First-principles data

crystal & symmetry & system & functional & remark & result & measured \\
\hline
indium aluminum selenide (InAlSe3) & No. 155 & - & MACE-MPA-0 (machine-learned potential) & - & volume 23.6 Å³/atom & - \\
calcite-type AlBO3 & - & substitutional Ge on the B site (Ge_B), 1 in 8 & SCAN & - & computed widest gap near the Fermi level 3.427 eV; computed gap between filled and empty levels 1.146 eV & - \\
magnesium mercury telluride (MgHg2Te3) & No. 119 & (100) surface, 9.2 Å film & r2SCAN+rVV10 & - & ionization energy 5.43 eV & - \\
zinc blende GaAs & No. 216 & neutral Ga antisite on the As site (Ga_As), 32-atom cell, As-rich & DFT (PBEsol) & - & formation energy 2.71 eV & - \\
NiAl3 intermetallic & No. 12 & (010) surface, 4.2 Å film & DFT (r2SCAN) & - & work function 4.53 eV & - \\
ordered Ta0.5Nb0.5C & No. 166 & - & AM05 & - & density of states within about 0.4 eV of the Fermi level 0.333 states/eV per atom & - \\
GeSi2N4 & No. 74 & neutral Ge vacancy (V_Ge), 28-atom cell & PBEsol0 & - & computed gap between filled and empty levels 0.000 eV; largest spin moment on one atom 0.480 μB & - \\
lutetium niobium oxide (LuNbO4) & No. 13 & - & HSE06@PBE & - & computed smallest direct gap 5.699 eV & - \\
barium calcium tungsten oxide (Ba2CaWO6) & No. 87 & neutral Ba vacancy (V_Ba), 40-atom cell & DFT (r2SCAN) & doubtful & net spin moment of the cell 2 μB; largest spin moment on one atom 0.153 μB & - \\
Nb & Im-3m & (110) surface, 18.7 Å film & PW91 & - & density of states within about 0.2 eV of the Fermi level 1.428 states/eV per atom & - \\
M'-type YTaO4 & - & (010) surface, 16.3 Å film & DFT (LDA) & doubtful: it includes the strain energy of another functional's geometry & surface energy 1.03 J/m2 & - \\
BaSrTi2O6 & Pm & V substituting for Ti (site 2 of 2), 25% V & revPBE & doubtful: the moment doesn't fit the electron count, so bands are partly filled on this k-mesh & net spin moment of the cell 0.880 μB; largest spin moment on one atom 0.636 μB & - \\
ordered Cd0.5Hg0.5Se0.5Te0.5 & No. 160 & - & AM05 & - & formation energy -0.33 eV/atom & - \\
4H-NbSe2 & No. 187 & nanosheet, 2 layers & DFT (r2SCAN) & - & work function 5.71 eV & NbSe2 (P63/mmc): work function = 5.9 eV \\
cubic BN & - & (110) surface, 5.1 Å film & DFT (PBE) & - & electron affinity 3.92 eV & BN (cubic, F-43m): electron affinity = -0.3 eV \\
ordered Al0.125In0.375Ga0.5As & No. 160 & - & DFT (PBEsol) & - & energy of mixing from InGaAs2 and AlGaAs2 in the R3m structure 3.064 meV/atom & - \\
ordered Ga0.5Al1.5O3 & No. 146 & neutral O vacancy (V_O) (site 1 of 2), 40-atom cell, from the pure elements & MACE-MPA-0 (machine-learned potential) & - & formation energy 6.21 eV & - \\
β-PbF2 & - & (111) surface, 13.6 Å film & WC & doubtful: it includes the strain energy of another functional's geometry & surface energy 0.21 J/m2 & - \\
P2O5 & Fdd2 & neutral O vacancy (site 3 of 3), 42-atom cell, P-rich & DFT (PBEsol) & - & formation energy 1.56 eV & - \\
Mg3P2 & P-3m1 & (11-20) surface, 8.3 Å film & DFT (r2SCAN) & - & ionization energy 4.51 eV & - \\
ordered Hf0.5Zr0.5Se2 & - & neutral Zr vacancy (V_Zr) in a sheet, 24-atom cell & DFT (r2SCAN) & doubtful: the cell's symmetry or starting geometry may have kept it from a lower structure & mean outward shift of the defect site's first shell of neighbours -0.065 Å; largest shift of a host atom 0.201 Å & - \\
Ta2VCo6Ni3 intermetallic & No. 160 & - & DFT (r2SCAN) & doubtful & volume 11.6 Å³/atom & - \\
ordered Sn0.5Si0.5O2 & No. 4 & - & mBJ & - & mean electron effective mass 0.85 m_e & - \\
Ti3Co3GeSi2 & No. 174 & substitutional Ga on the Si site (Ga_Si) (next to 3 Co and 6 Ti), 1 in 6 & DFT (PBEsol) & - & lattice constant a 6.042 Å; lattice constant c 3.666 Å; mean distance from the doped site to its 9 nearest neighbours 2.511 Å; change in volume per atom 0.717 % & - \\
gallium vanadium carbide (GaVC2) & No. 186 & (11-20) surface, 4.9 Å film & revPBE & doubtful: it includes the strain energy of another functional's geometry & surface energy 1.70 J/m2 & - \\
strontium arsenide (Sr3As4) & No. 43 & (010) surface, 4.4 Å film & HSE06@PBE & - & computed smallest direct gap 1.753 eV & - \\
ordered PtS0.5Te0.5 & No. 160 & nanosheet, 1 layer & PBE+D3(BJ) & doubtful & work function 4.59 eV & - \\
K2MnPI & Ima2 & neutral K interstitial, 30-atom cell, from the pure elements & MACE-MPA-0 (machine-learned potential) & not the ground state & formation energy 0.23 eV & - \\
ordered In0.25Ga0.75P & No. 8 & (010) surface, 7.8 Å film & DFT (PBEsol) & - & ionization energy 5.33 eV & - \\
ordered KCl0.5I0.5 & No. 166 & (11-20) surface, 11.4 Å film & PET-MAD-S 1.6 (machine-learned potential) & - & surface energy 0.23 J/m2 & - \\
TiNbSe2Te2 & No. 6 & substitutional P on the Se site (P_Se) (next to 1 Nb and 2 Ti), 1 in 8 & PBE+D3(BJ) & - & density of states within about 0.4 eV of the Fermi level 0.531 states/eV per atom & - \\
ordered Hf0.75Zr0.25O2 & No. 1 & neutral Hf vacancy (V_Hf) (site 1 of 3), 24-atom cell & DFT (LDA) & doubtful: the moment doesn't fit the electron count, so bands are partly filled on this k-mesh & net spin moment of the cell 2.808 μB; largest spin moment on one atom 0.445 μB & - \\